Computed values

At the r2SCANh level, CuMnO2 in C2/m shows a spin moment of Mn of 3.31 μB. As measured, it has an ordered moment of 3.03 μB (for Mn, 4 K, neutron powder diffraction).
At the hybrid DFT (HSE06) level, filled skutterudite CeOs$_4$P$_{12}$ shows an energy of formation of -0.76 eV per atom.